Q: What does r2SCAN give for Y2SiBr [R-3m]?
A: The V/N is 26 Å^3/atom.

Task: estimate the r2SCAN result for MoBe₃B₂ [P6/mmm].
Answer: V/N 8 Å^3/atom

When LaRhAs (I41md) is measured, the volume is 21.84 Å³/atom (diffraction).
Q: What does r2SCAN give for LaRhAs [I4₁md]?
A: The V/N is 22 Å^3/atom.

Task: estimate the r²SCAN+rVV10 result for BaIr₂B₂ [I4/mmm].
Answer: V/N 18 Å^3/atom

Q: What does HSE06 give for CaNbAsSe [P63mc]?
A: The V/N is 21 Å^3/atom.

Experiment gives SrSb2O6 (P-31m) a volume of 14.35 Å³/atom (294 K, diffraction).
Q: What does r2SCAN give for PbSb2O6-type strontium metaantimonate?
A: The V/N is 15 Å^3/atom.

Q: What does PBEsol give for Li₃IrPd₂ [P6̄m2]?
A: The V/N is 13 Å^3/atom.

Task: estimate the r2SCAN result for MgZnNBr [Cmcm].
Answer: V/N 18 Å^3/atom

Q: What does r2SCAN give for Ba₃Ge₂S [Cmmm]?
A: The V/N is 34 Å^3/atom.

Q: What does r²SCAN+rVV10 give for CaICl₃ [P2/m]?
A: The V/N is 32 Å^3/atom.

In experiments on K3VO4 (I-42m), the volume is 17.82 Å³/atom (diffraction).
Q: What does r²SCAN+rVV10 give for tripotassium orthovanadate (K₃VO₄) [I4̄3m]?
A: The V/N is 17 Å^3/atom.

Experiment gives KLaS2 (R-3m) a volume of 28.79 Å³/atom (300 K, diffraction).
Task: estimate the r2SCAN result for potassium lanthanum sulfide (KLaS₂) [R3̄m].
Answer: V/N 29 Å^3/atom

Q: What does r²SCANh give for Ba₂TiSnO₆ [Fm3̄m]?
A: The V/N is 13 Å^3/atom.

Q: What does r²SCAN+rVV10 give for Sn₂SeBr₂ [R3̄m]?
A: The V/N is 31 Å^3/atom.

In experiments on GaN (P63mc), the volume is 11.52 Å³/atom (diffraction).
Q: What does HSE06 give for zinc-blende GaN [F-43m]?
A: The V/N is 11 Å^3/atom.

Q: What does r2SCAN give for PbZn₁₉Sn₂S₁₉ [P3m1]?
A: The V/N is 21 Å^3/atom.

Q: What does r2SCAN give for Li₃Lu₂Te₄ [R3̄m]?
A: The V/N is 26 Å^3/atom.

Q: What does r2SCAN give for PbCl2-type barium chlorobromide?
A: The V/N is 32 Å^3/atom.

Q: What does r2SCAN give for SrMg₂Si₂ [I4/mmm]?
A: The V/N is 23 Å^3/atom.

Task: estimate the r2SCAN result for Lu₂RuTl [P4/mmm].
Answer: V/N 22 Å^3/atom

Q: What does r2SCAN give for Hf5Te4 [I4/m]?
A: The V/N is 24 Å^3/atom.

Task: estimate the r2SCAN result for Li2BaSrF6 [Fm-3m].
Answer: V/N 12 Å^3/atom

Task: estimate the r²SCAN+rVV10 result for K2TiS3 [C2/c].
Answer: V/N 26 Å^3/atom

Q: What does rev-vdW-DF2 give for Rb₄Cl [R3̄m]?
A: The V/N is 65 Å^3/atom.